How well do first-principles methods describe scheelite-type NaTcO4?

Lattice constant c. Measurements give 11.874 Å (neutron powder diffraction). Calculations give 11.62 Å with PBEsol.

Lattice constant a. Measurements give 5.339 Å (scheelite, X-ray diffraction). Calculations give 5.328 Å with PBEsol.